Computed values

Task: estimate the r²SCAN result for an isolated sheet of Hf₃SnS₆Se₂.
Answer: calculated VBM–CBM gap 0.48 eV

Task: estimate the GGA-PBE result for a neutral Ga vacancy (site 3 of 5) in Ga5Al3As8 (P3m1) (48-atom cell).
Answer: calculated largest energy gap near the Fermi level 0.204 eV

Q: What does HSE06@PBE give for the MgSiO₃ ilmenite (0001) surface (18.3 Å thick)?
A: The VBM depth below vacuum is 6.51 eV.

Q: What does GGA-PBE give for Sb2SSeTe (P21/m)?
A: The enthalpy of formation is -0.23 eV per atom.

Task: estimate the GGA-PBEsol result for a Cu substitutional on Ni in NiZnAl₄ (I422, tetragonal) (site fraction 1/4).
Answer: substitutional energy 0.92 eV

Q: What does GGA-PBE give for Pt2B (P63/mmc)?
A: The a is 2.940 Å, the unit-cell parameter c is 10.42 Å, the theoretical density is 17.07 g/cm³, the nearest-neighbor distance averaged over all atoms is 2.198 Å and the shortest interatomic distance d_min is 2.198 Å.

Task: estimate the GGA-PBE result for the NaBi (110) surface (P4/mmm, tetragonal) (7.2 Å thick).
Answer: N(E) within ~0.2 eV of EF 0.958 states/eV per atom

Task: estimate the GGA-PBE result for GeSi₃ (Pmn2₁, orthorhombic).
Answer: average volume per atom 21.2 Å3/atom

Q: What does r2SCAN+D3(BJ)-ATM give for the TiMoAl₆ (010) surface (C2/m, monoclinic) (5.7 Å thick)?
A: The work function Φ is 4.44 eV.

Task: estimate the GGA-PBE result for a slab model of the (100) surface of GeSiN₂O (film thickness ~10 Å, plane indexed on the ordered lattice, P replacing the outermost N atoms).
Answer: calculated VBM–CBM gap 1.96 eV

Q: What does GGA-PBEsol give for B1 ZrC?
A: The Poisson's ratio (Voigt–Reuss–Hill average) is 0.210, the longitudinal wave velocity of the polycrystalline aggregate is 8.301 km/s, the S-wave velocity of the polycrystalline material is 5.028 km/s and the ΘD (elastic) is 708.6 K.
Experiment gives ZrC (Fm-3m) a Poisson's ratio of 0.2, a longitudinal speed of sound of 8.24 km/s (298 K) and a Debye temperature of 649 K (calorimetric, per gram-atom basis, average or preferred value, low-temperature heat capacity).

Q: What does PET-OMat-S (machine-learned potential) give for Bi substituting for Mo in a sheet of WMoTe4 (1 in 6)?
A: The substitutional energy is 2.41 eV.